Computed values

Task: estimate the GW (G0W0@r²SCAN) result for C4H5NO4S [P-1] (+1% biaxial strain in the (100) plane).
Answer: theoretical smallest direct gap 6.673 eV

Q: What does DD-RSH-CAM give for C3H6N8 [P-1] (at 2 GPa)?
A: The theoretical smallest direct gap is 6.945 eV.

Q: What does HSE give for Ga4Al2AsSb5 [C2] (+1% biaxial strain in the (001) plane)?
A: The theoretical smallest direct gap is 0.994 eV, the hole mass (harmonic mean over directions) is 0.128 m_e, the energy relative to the unstrained cell is 1.795 meV/atom and the mean in-plane stress, positive in tension is 1.092 GPa.

Q: What does HSE give for InGa6As5P2 [Imm2]?
A: The theoretical smallest direct gap is 1.392 eV.

Q: What does GW (G0W0@r²SCAN) give for In2Al2BP5 [Cm]?
A: The theoretical smallest direct gap is 1.577 eV.

Q: What does DFT-LDA give for NaAu3ZrTe4 [P-42m] (-2.4% biaxial strain in the (100) plane)?
A: The theoretical smallest direct gap is 0.718 eV.

Task: estimate the HSE06@PBE result for PbP2O6 [P-31m] (at 7.5 GPa).
Answer: theoretical smallest direct gap 5.285 eV

Task: estimate the rev-vdW-DF2 result for W2CrSe4Te2 [P3m1] (at 2 GPa).
Answer: theoretical smallest direct gap 0.710 eV

Task: estimate the HSE result for KAgGe2H6 [Pm].
Answer: theoretical smallest direct gap 3.150 eV, shear modulus (Hill average) 3.49 GPa, Young's modulus (Hill average) 9.09 GPa, Poisson's ratio (Hill average) 0.303, longitudinal speed of sound in a polycrystal 2.167 km/s and transverse speed of sound in a polycrystal 1.152 km/s

Task: estimate the HSE result for Li2AlGaTe4 [Pc].
Answer: theoretical smallest direct gap 2.661 eV

Q: What does PBEsol+D3 give for KC2N2I [C2/m] (+1% uniaxial strain along [010])?
A: The theoretical smallest direct gap is 4.618 eV.

Task: estimate the EV93 result for CaMgPb2P4 [I-4].
Answer: theoretical smallest direct gap 0.890 eV

Task: estimate the r²SCAN result for AgCuIn2S4 [I-42m] (+1.12% shear strain between [001] and [110]).
Answer: theoretical smallest direct gap 0.329 eV

Experiment gives unstrained Ag3AsO4 (P-43n) a band gap of 1.55 eV (powder, diffuse reflectance).
Q: What does HSE give for Ag3AsO4 [R3c] (-0.5% uniaxial strain along [11-20])?
A: The theoretical smallest direct gap is 1.418 eV.

Experiment gives Kr (solid, Fm-3m) a band gap of 11.7 eV.
Task: estimate the rSCAN result for Kr [Fm-3m].
Answer: theoretical smallest direct gap 8.039 eV

Q: What does HSE give for ScPb2TaO6 [P4/mmm] (at 16 GPa)?
A: The theoretical smallest direct gap is 2.953 eV.

Experimentally, In2Ge2O7 (C2/m) has a band gap of 4.43 eV.
Task: estimate the revM06 result for In2Ge2O7 [Fd-3m].
Answer: theoretical smallest direct gap 5.307 eV

Task: estimate the r²SCAN+rVV10 result for C5N4 [R3c].
Answer: theoretical smallest direct gap 6.037 eV

Task: estimate the vdW-DF-cx result for ordered Sr2Zn0.5Cd0.5O3 [C2/m] (at 6 GPa).
Answer: theoretical smallest direct gap 1.050 eV

Task: estimate the r²SCAN+D4 result for C8H4P2 [P21/c].
Answer: theoretical smallest direct gap 2.219 eV

Task: estimate the GGA-PBEsol result for ordered ZnSe0.125Te0.875 [Pmm2] (+2.4% shear strain between [100] and [001]).
Answer: theoretical smallest direct gap 0.967 eV

Q: What does mBJ give for Ag4SiGeS6 [P1]?
A: The theoretical smallest direct gap is 1.766 eV.

Q: What does HSE give for CsMg2Cd2As3 [Pmmm]?
A: The theoretical smallest direct gap is 1.316 eV, the shear modulus (Hill average) is 17.05 GPa, the Young's modulus (Hill average) is 42.62 GPa, the energy relative to the P-4m2 structure is -0.09 meV/atom, the Poisson's ratio (Hill average) is 0.250 and the longitudinal speed of sound in a polycrystal is 3.286 km/s.

Q: What does GLLB-SC give for RbIBr2 [R-3m] (+2.4% uniaxial strain along [0001], other dimensions held)?
A: The theoretical smallest direct gap is 3.881 eV.